An ultrathin sheet of At$_{2}$Pb (bilayer, 180° twist, At above subsurface At) was studied in TPSS, where its ionization energy equals 5.8 eV.

Within GGA-PBEsol, rhombohedral CdHgSSe (R$\bar{3}$m) (2:2 superlattice) is found to have a ΔH$_{f}$ of -0.3 eV/atom.

Within AM05, monoclinic C$_{3}$Hf$_{4}$N$_{3}$Y$_{2}$ (P2/m) (1:1 superlattice) is found to have a density of electronic states g(E) within roughly 0.4 eV on either side of the Fermi level of 0.167 states/eV per atom.

Within r2SCAN-L, Pb2Si5Ge5 (P-1) (2 + 2 superlattice) is found to have a calculated band gap E$_{g}$ of 0.0 eV.

Within SCAN, C15 Co$_{2}$Nb (Fd$\bar{3}$m) (remark: doubtful: it includes the strain energy of another functional's geometry) is found to have a ΔH$_{f}$ of 0.0 eV/atom. In the lab, it shows a formation enthalpy of -13.7 kcal/mol, or -0.198 eV/atom (298 K).

Within SevenNet-l3i5 (machine-learned potential), zircon (O$_{4}$SiZr) is found to have an atomic volume of 11 Å^3/atom. Experiment gives it a volume of 10.91 Å³/atom (diffraction).

Within PBEsol+DMFT, L12 FePt$_{3}$ (Pm$\bar{3}$m) (remark: not the ground state) is found to have a calculated band gap E$_{g}$ of 0.0 eV.

Within r²SCAN, monoclinic Ca$_{2}$AgMg intermetallic (P2$_{1}$/m) is found to have a calculated band gap E$_{g}$ of 0.0 eV.

TiSnO4 (P2/c) (1 + 1 superlattice) was studied in rigid-ion Morse (force field), where its atomic volume equals 11 Å^3/atom.

hexagonal francium zinc arsenide (FrZnAs) (P$\bar{6}$m2) was studied in GGA-PBEsol, where its G$_{VRH}$ equals 20.76 GPa, its polycrystalline Young's modulus (Hill) equals 51.51 GPa, its C$_{11}$ equals 82.80 GPa, its C$_{12}$ equals 27.20 GPa, its C$_{13}$ equals 9.11 GPa and its C$_{33}$ equals 53.89 GPa.

A sheet of Te2Se (two layers, parallel, Te over Se) was studied in r2SCAN+rVV10, where its calculated minimum direct band gap equals 0.649 eV.

CsRbH2Te2 (P21/m) (2 + 2 superlattice) was studied in r2SCAN+D3(BJ)-ATM, where its average ε$_{∞}$ equals 3.203 and its directionally averaged long-wavelength refractive index equals 1.790.

tetragonal TaNbFe$_{4}$Pt$_{2}$ intermetallic (P4/mmm) (1:1 superlattice) was studied in LDA (remark: doubtful: it includes the strain energy of another functional's geometry), where its ΔH$_{f}$ equals -0.3 eV/atom.

Within HSE06, Zn₂Cd₂SSeTe₂ (C2) (superlattice with 1/1 periodicity) is found to have a mean Zn–neighbor distance (4 nearest neighbors) of 2.557 angstrom and a mean Cd–neighbor distance (4 nearest neighbors) of 2.709 angstrom.

Within SevenNet-0 (machine-learned potential), orthorhombic zirconium cobalt nickel germanide (Zr$_{2}$CoNiGe$_{2}$) (Pmc2$_{1}$) (1:1 superlattice) is found to have a Debye temperature Θ$_{D}$ from the average sound velocity of 313.2 K.

Within r²SCAN, orthorhombic zirconium hafnium selenide (ZrHf$_{2}$Se) (Cmcm) is found to have a ΔH$_{f}$ of -0.7 eV/atom.